Simulation summary

## MnNiMo2O8 (C2/m, no. 12)
PBE+U results
average volume per atom: 13.3 Å3/atom

## cubic perovskite barium metatitanate
WC results
remark: doubtful
directionally averaged hole effective mass (harmonic mean): 1.183 m0

## ordered Ta0.5Nb0.5P (Pc, no. 7), Pc order with 38% unlike pairs
PBEsol results
lattice parameter along the a axis: 4.691 Å
b-axis length: 9.376 Å
lattice constant c: 6.105 Å
density: 8.997 g/cm^3
avg. NN distance rNN: 2.513 Å
β angle of the conventional unit cell: 112.6 degrees

## rock-salt TiN (Fm-3m), -1.5% uniaxial strain along [001]
GFN1-xTB (tight binding) results
energy difference ΔE with respect to the unstrained lattice: 1.631 meV/atom
axial stress under uniaxial loading (tensile positive): -4.214 GPa

## sphalerite-type cadmium(II) telluride, +3.6% uniaxial strain along [001], other dimensions held
Stillinger-Weber (force field) results
remark: without LO-TO splitting
maximum zone-center phonon frequency (no LO-TO splitting): 165 cm-1
experiment: unstrained CdTe (F-43m): highest zone-centre phonon 141 cm⁻¹ (Raman scattering)

## ScGe2BiSe5 (P3m1, no. 156), +2% biaxial strain in the (0001) plane, other dimensions held
rev-vdW-DF2 results
energy difference ΔE with respect to the unstrained lattice: 5.259 meV/atom
average in-plane normal stress (+ tensile, − compressive): 1.694 GPa

## MnP-type PtGe (Pnma), +2.25% shear strain between [001] and [010]
LDA results
avg. NN distance rNN: 2.475 Å
shortest center-to-vertex distance in the Ge coordination polyhedron: 2.475 Å
maximum distance from Ge to its first-shell neighbors: 2.651 Å

## BaAlSiH (P3m1, no. 156), +2% biaxial strain in the (10-10) plane
HSE06@PBE results
calculated energy band gap: 1.08 eV